We ran r²SCAN on CaCoN (space group P42/mmc) and found that its occupation n_3d per Co atom is 7.7, its VBM-referenced center of mass of the occupied Co 3d partial DOS is -2.13 eV, its occupation n_2p per N atom is 4.6 and its VBM-referenced center of mass of the occupied N 2p partial DOS is -4.16 eV. We ran r²SCAN on TiRhIrIn (space group F4̄3m, No. 216) and found that its nearest-neighbour Rh–In distance is 2.73 Å and its nearest-neighbour Ti–Ir distance is 2.73 Å. When Ba₃BeON₂ (space group P4/mmm, No. 123) is calculated with r²SCAN, the me* in the ab plane is 0.40 m_e and the effective electron mass in the c direction is 2.1 m_e. When Sc₃AsS₂ (space group P3̄m1, No. 164) is calculated with r²SCAN, the intensity reflection coefficient at 450 nm is 27 %, the intensity reflection coefficient at 550 nm is 26 %, the intensity reflection coefficient at 633 nm is 19 % and the intensity reflection coefficient at 650 nm is 19 %. We ran r²SCAN on KBePO₄ (space group Pna2₁, No. 33) and found that its mh* along a is 2.2 m_e, its effective mass of holes in the b direction is 3.6 m_e and its m*h,∥c is 13 m_e. We ran r²SCAN on LaAgSn (space group Pnma, No. 62) and found that its real part of the dielectric function at 633 nm is 5.2 and its imaginary dielectric function ε2(633 nm) is 19. When HgC₄N₂H₄Br₂ (space group C2/m, No. 12) is calculated with r2SCAN+rVV10, the calculated SOC-corrected minimum direct gap is 2.48 eV. When Ag(AsF6)F (space group Pnma) is calculated with r²SCAN, the mean Bader charge on silver atoms is 1.37 e, the mean Bader charge on arsenic atoms is 3.26 e and the mean Bader charge on fluorine atoms is -0.66 e. We ran HSE on C9H7IN2O (space group P-1) and found that its calculated bandgap energy is 3.73 eV. We ran r²SCAN on Y₃Mg₃Pd₂Au (space group P6̄2m, No. 189) and found that its heat of formation is -0.70 eV/atom. When Na₃SmTm₂Se₆ (space group C2/m, No. 12) is calculated with r2SCAN+rVV10, the ΔE(VB1–VB2) is 0.00 eV. We ran r2SCAN+rVV10 on Cs₅H₃At₂ (space group C2/m, No. 12) and found that its ΔE(VB1–VB2) is 0.19 eV. When Sc₂NiPt₉ (space group P4/mmm, No. 123) is calculated with r²SCAN, the mean Bader charge on scandium atoms is 1.71 e, the mean Bader charge on nickel atoms is 0.60 e and the mean Bader charge on platinum atoms is -0.45 e. We ran r²SCAN on V₆GaAl₅ (space group Immm, No. 71) and found that its intraband plasma frequency is 3.00 eV, its rms band velocity at the Fermi level is 3.76 ×10⁵ m/s, its electrical resistivity times electron MFP is 21.9 ×10⁻¹⁶ Ω m², its plasma frequency along the direction where it is lowest is 2.46 eV, its ωp,max is 3.60 eV and its ρ0λ along the best axis is 15.9 ×10⁻¹⁶ Ω m². We ran r²SCAN on TlNi₂Se₂ (space group I4/mmm, No. 139) and found that its unscreened Drude plasma energy is 2.66 eV, its minimum unscreened plasma energy over polarizations is 1.89 eV, its lowest plasmon excitation energy is 8.48 eV, its total solar absorptance of an opaque surface is 58 %, its fraction of daylight transmitted by a 10-nm-thick film is 41 % and its spectral width of the indefinite-permittivity range is 0.00 eV. In the lab, it shows a plasma energy of 4.51 eV (single crystal, in the basal plane, 300 K, reflectance). When PtAgSn₂ (space group P3̄m1, No. 164) is calculated with r²SCAN, the ρλ along the worst axis is 17.0 ×10⁻¹⁶ Ω m².